Simulation summary

CoSe$_{2}$ (Pa$\bar{3}$, No. 205) (lattice fixed to that of CoTe$_{2}$) was studied in DFT (PBEsol), where its degree of spin polarisation around E$_{F}$ equals 11.20 % and its maximum spin magnetic moment on a single atom equals 1.079 Bohr magnetons.
SnGeSi$_{2}$O$_{8}$ (P1, No. 1) was studied in DFT (PBE), where its effective mass of electrons equals 0.73 m0.
A sheet of NbTe2 (on the lattice of MoTe2) was studied in PW91, where its computed electronic band gap equals 0.00 eV.
Bi3V3N8 (Pm) (-1.2% uniaxial strain along [100]) was studied in SevenNet-0 (machine-learned potential), where its atomic volume equals 17.0 Å³/atom.
Within DFT (LDA), AlB$_{7}$N$_{8}$ (Imm2, No. 44) (remark: doubtful: it includes the strain energy of another functional's geometry) is found to have an E$_{f}$ of -1.46 eV/atom.
Within DFT (PBEsol), Sc2Fe17C3 (R-3m) is found to have a lattice parameter along the a axis of 8.293 Å, a unit cell dimension c of 12.28 Å, a density of 7.324 g cm⁻³, a mean NN distance of 2.015 Å, a min. Fe–1NN distance of 1.818 Å and a longest Fe bond length in the first coordination shell of 2.960 Å.
Ti$_{2}$CaSrO$_{6}$ (P4mm, No. 99) (biaxially strained by +2.4% in the (001) plane) was studied in DFT (PBEsol), where its energy relative to the unstrained structure equals 13.21 meV/atom and its mean in-plane stress σ$_{∥}$ (positive = tensile) equals 7.632 GPa.
Within r2SCAN+rVV10, AlGaPSb (Pmm2, No. 25) is found to have a Voigt–Reuss–Hill shear modulus of 41.04 GPa, a Young's modulus E in the Hill approximation of 103.0 GPa, a Voigt-Reuss-Hill Poisson ratio ν$_{VRH}$ of 0.255, an empirically predicted hardness H$_{V}$ of 6.197 GPa and a speed of sound (longitudinal, polycrystalline) of 5.410 km s⁻¹.
Within DFT (PBE), TaW2 (Fmmm) (-0.75% uniaxial strain along [010]) is found to have a density of electronic states g(E) within roughly 0.2 eV on either side of the Fermi level of 0.460 states/eV per atom, a Fermi velocity averaged over the Fermi surface of 7.582 10⁵ m/s, an energy relative to the unstrained structure of 0.765 meV/atom and a uniaxial stress σ (positive in tension) of -1.931 GPa.
CuRuTaTi (P4mm, No. 99) was studied in SCAN (remark: doubtful: it includes the strain energy of another functional's geometry), where its E$_{f}$ equals -0.35 eV/atom.
Cd$_{3}$Lu (Fm$\bar{3}$m, No. 225) (pressure: 3 GPa) was studied in SevenNet-l3i5 (machine-learned potential), where its atomic volume equals 21.5 Å³/atom. In the lab, Cd3Lu (Cmcm) at ambient pressure shows a volume of 22.39 Å³/atom (diffraction).
Within PBE0@PBE, GaS (R3m) is found to have a computed electronic band gap of 2.88 eV. Measurements on GaS (3-layer polytype, R3m) find a band gap of 2.53 eV (nanostructure, optical).